DFT results

Q: What does r²SCAN give for a (100)-oriented orthorhombic InAl2Sb3 surface [Imm2, orthorhombic] (8.9 Å thick film)?
A: The valence band maximum below the vacuum level is 5.01 eV.

Q: What does PBE+D3(BJ) give for a two-dimensional crystal of 2H β-GaSe (3 layers thick)?
A: The valence band maximum below the vacuum level is 5.30 eV.
Measurements on GaSe (P-6m2) find an ionisation energy of 5.4 eV (ultraviolet photoemission in ultrahigh vacuum).

Task: estimate the PBE+D3(BJ) result for a two-dimensional crystal of monoclinic BiSb3Se3Te3 [Pm, monoclinic] (3 layers thick) (remark: doubtful).
Answer: valence band maximum below the vacuum level 4.40 eV

Task: estimate the r²SCAN+D3(BJ) result for a two-dimensional crystal of monoclinic Hf2ZrS4Te2 [C2/m, monoclinic] (layer number N = 1).
Answer: valence band maximum below the vacuum level 5.85 eV

Task: estimate the PBEsol result for a sheet of Hf2SnS6.
Answer: valence band maximum below the vacuum level 6.49 eV

Q: What does r²SCAN+D3(BJ) give for a two-dimensional crystal of rhombohedral Ga3P3H2 [R3m, rhombohedral] (2 layers thick) (remark: doubtful)?
A: The valence band maximum below the vacuum level is 2.69 eV.

Task: estimate the PBE result for a (11-20)-oriented rhombohedral Pb3CdS4 surface [R-3m, rhombohedral] (4.2 Å thick film).
Answer: valence band maximum below the vacuum level 4.99 eV

Task: estimate the PBE result for a substitutional In impurity at the Ga site in a sheet of NiGa2S4 (1 of 8 replaced) (remark: not the ground state).
Answer: valence band maximum below the vacuum level 4.52 eV

Task: estimate the LDA result for a slab cut parallel to the (001) plane of KO4Cl (≈7 Å thick, O → S substitution at the outermost O sites).
Answer: valence band maximum below the vacuum level 5.89 eV

Q: What does PBE give for a (100)-oriented α-WO3 surface [P4/ncc, tetragonal] (10.5 Å thick film)?
A: The valence band maximum below the vacuum level is 8.41 eV.

Q: What does PBEsol give for a (100)-oriented monoclinic InGaO3 surface [C2/m, monoclinic] (19.1 Å thick film)?
A: The valence band maximum below the vacuum level is 6.69 eV.

Q: What does LDA give for a two-dimensional crystal of trigonal InGaSe2 [P3m1, trigonal] (3 layers thick) (remark: doubtful)?
A: The valence band maximum below the vacuum level is 5.78 eV.

Q: What does r²SCAN give for the (010) surface of In3AlGaN2As3 [Cm] (5.8 Å film)?
A: The valence band maximum below the vacuum level is 5.17 eV.

Task: estimate the PBE result for a slab cut parallel to the (100) plane of Ga2PAs (~8 Å thick ({11-20} of the parent hexagonal lattice), outermost As replaced by N).
Answer: valence band maximum below the vacuum level 5.37 eV

Q: What does PBE give for the (110) surface of Ba2CaMoO6 [Fm-3m] (9.0 Å film)?
A: The valence band maximum below the vacuum level is 5.16 eV.

Q: What does PBEsol give for a (11-20)-oriented rhombohedral Pb5S4Se surface [R-3m, rhombohedral] (8.4 Å thick film)?
A: The valence band maximum below the vacuum level is 4.63 eV.

Q: What does r²SCAN give for a (110)-oriented zinc-blende ScN surface (5.1 Å thick film)?
A: The valence band maximum below the vacuum level is 3.57 eV.

Task: estimate the rev-vdW-DF2 result for a two-dimensional crystal of triclinic PdPtSe2S2 [P-1, triclinic] (layer number N = 1).
Answer: valence band maximum below the vacuum level 5.51 eV

Task: estimate the PBEsol result for a (11-20)-oriented trigonal In2PAs surface [P3m1, trigonal] (4.2 Å thick film).
Answer: valence band maximum below the vacuum level 5.45 eV

Q: What does RPBE+D3(BJ) give for the (001) surface of CsAgCl2 [Cmcm] (8.7 Å film)?
A: The valence band maximum below the vacuum level is 5.32 eV.

Q: What does optB88-vdW give for a (010)-oriented orthorhombic Nb2AsP surface [Imm2, orthorhombic] (3.4 Å thick film)?
A: The valence band maximum below the vacuum level is 5.15 eV.

Q: What does PBE give for the (010) surface of Sn3GeSi2 [Imm2] (8.6 Å film, hydrogen-capped)?
A: The valence band maximum below the vacuum level is 4.25 eV.

Task: estimate the PBE result for a two-dimensional crystal of orthorhombic WO2Br2 [Pmma, orthorhombic] (2 layers thick).
Answer: valence band maximum below the vacuum level 6.75 eV

Task: estimate the HSE06@PBE result for a (001)-oriented monoclinic BiGaO3 surface [C2/m, monoclinic] (20.7 Å thick film).
Answer: valence band maximum below the vacuum level 5.95 eV